Simulation summary

F6GaInMn (space group P312), biaxial ε_∥ = -3%, (0001) plane / HSE06 (remark: doubtful: two programs disagree under PBEsol) / calculated bandgap 4.5 eV
rhodium aluminide (space group P4mm) / PBEsol / calculated bandgap 0.0 eV
w-aluminum nitride, +2.25% [0001]/[1-100] shear strain / PBEsol / calculated bandgap 4.0 eV [experiment: unstrained AlN (2H, P63mc): band gap = 6.2 eV (direct)]
InKMg2S2Se2 (space group Fmm2) / LDA / calculated bandgap 1.7 eV
AsCa2Sn3 (space group Cm) / PBEsol / calculated bandgap 0.0 eV
Ag2HgGeSSe3 (space group Cm) / AM05 / calculated bandgap 0.0 eV
rhombohedral boron nitride, under uniaxial strain of +1% in the [11-20] direction / HSE06 / calculated bandgap 5.3 eV [experiment: unstrained BN (3-layer polytype, R3m): optical gap = 5.95 eV (8 K, micro-photoluminescence)]
BaPd2As2 (space group P4/mmm) / WC / calculated bandgap 0.0 eV [experiment: band gap = 0 eV (a metal, no gap)]
CdCN2 (space group R-3m), +2.4% shear strain between [11-20] and [1-100] / HSE06 / calculated bandgap 3.6 eV
Ge2LaO8Ta (space group I-4) / LMBJ / calculated bandgap 4.7 eV
ClI2Y (space group C2/m) / r2SCAN+D3(BJ) / calculated bandgap 3.2 eV
Br6LaRbSn (space group P312), biaxial ε_∥ = +2%, (11-20) plane / HSE06 / calculated bandgap 4.3 eV